Simulation summary

1. monoclinic Cd1 Mg1 S3 Sn1 [Cm]: DFT-HSE06 cell volume per atom 20.9 Å³/atom
2. BaCoF6 [R-3m]: DFT-HSE06 maximum local spin moment 3.614 μB
3. tetragonal In1 Sc1 Sr1 [P4/nmm]: DFT-PBEsol density of states within about 0.2 eV of the Fermi energy 0.698 states/eV per atom, Hill-averaged shear modulus G_H 17.77 GPa, Hill Young's modulus E_H 45.84 GPa, stiffness matrix element C11 58.74 GPa, stiffness matrix element C12 16.71 GPa, stiffness matrix element C13 30.85 GPa
4. K2GaO2F [P-3m1]: PBE0 computed band-gap energy 5.50 eV
5. cubic C1 Ca6 Mg2 [Fm-3m]: PET-OMAD-S (machine-learned potential) Hill-averaged shear modulus G_H 13.84 GPa, Hill Young's modulus E_H 34.72 GPa, stiffness matrix element C11 35.45 GPa, stiffness matrix element C12 17.65 GPa, stiffness matrix element C44 18.61 GPa, Poisson's ratio (Hill) 0.255
6. tetragonal Ba2 Hf1 S4 [I4/mmm]: DFT-PBEsol Hill-averaged shear modulus G_H 32.48 GPa, Hill Young's modulus E_H 83.29 GPa, stiffness matrix element C11 137.4 GPa, stiffness matrix element C12 24.74 GPa, stiffness matrix element C13 31.86 GPa
7. tetragonal Ga1 In1 Li2 Se4 [I-4]: r2SCAN+D3(BJ) (remark: without LO-TO splitting) highest optical phonon frequency at Γ 370 cm⁻¹
8. orthorhombic Ag2 Ba1 P4 [Fddd]: DFT-HSE06 computed minimum direct energy gap 0.967 eV
9. monoclinic Pd3 S3 Se2 Te1 [Cm]: HSE06+D3(BJ) formation energy from the elements -0.34 eV/atom
10. tetragonal Al1 N1 [P42/mnm], +3% uniaxial strain along [110]: DFT-PBEsol cell volume per atom 11.1 Å³/atom [experiment: unstrained Al1 N1 (P63mc): volume 10.43 Å³/atom (diffraction)]
11. hexagonal C1 Cs1 F1 O3 Pb1 [P-6m2], +0.5% biaxial strain in the (0001) plane: PET-OMat-S (machine-learned potential) lowest zone-centre optic mode frequency (negative when imaginary) -33.34 cm⁻¹
12. FeB-type HfSi, +3.38% shear strain between [010] and [100]: HSE12s density of states within about 0.2 eV of the Fermi energy 0.181 states/eV per atom, strain-induced change in total energy 9.717 meV/atom, shearing stress (τ) 5.406 GPa
13. orthorhombic I2 O1 Sr2 [Ibam], +2% biaxial strain in the (100) plane, other dimensions held: DFT-r2SCAN computed minimum direct energy gap 3.926 eV
14. SnWS4 [P2/m]: rVV10 cell volume per atom 21.9 Å³/atom
15. tetragonal N1 Sc1 [P42/mnm]: DFT (LDA) maximum phonon frequency at Γ (simulation cell) 655.3 cm⁻¹
16. tetragonal Al1 Ni6 Zr1 [P4/mmm], +1.5% biaxial strain in the (110) plane: DFT-HSE06 cell volume per atom 12.0 Å³/atom
17. Li2TaNbO6 [Amm2], +0.5% biaxial strain in the (001) plane: DFT-HSE06 computed minimum direct energy gap 5.089 eV
18. tetragonal Cu3 Sn1 [I4/mmm], on the lattice of Cu3Ge: DFT-r2SCAN (remark: doubtful: two programs disagree under PBEsol) product of resistivity and electron mean free path along the c direction 9.103 10⁻¹⁶ Ω m²
19. EuGe2-type BaSi2: r2SCAN+D3(BJ) density of states within about 0.4 eV of the Fermi energy 0.299 states/eV per atom
20. LaAuPd2 [R3m], on the lattice of LaAuCu2: DFT-HSE06 computed band-gap energy 0.00 eV
21. cubic Ni4 Re1 Sc1 [F-43m]: DFT-PBEsol bulk modulus B_0 214 GPa
22. BaCa2O3 [Immm]: rigid-ion Morse (force field) (remark: without LO-TO splitting) highest optical phonon frequency at Γ 564 cm⁻¹
23. tetragonal B1 Ca1 Cu2 Zn2 [P4/mmm]: OFR2 cell volume per atom 14.8 Å³/atom
24. rhombohedral Ba1 F6 Sn1 [R-3m], +2% uniaxial strain along [11-20]: DFT-r2SCAN lowest zone-centre optic mode frequency (negative when imaginary) -47.44 cm⁻¹, orientationally averaged electronic relative permittivity ε_r,∞ 2.269, n_avg (long-wavelength limit, mean over directions) 1.506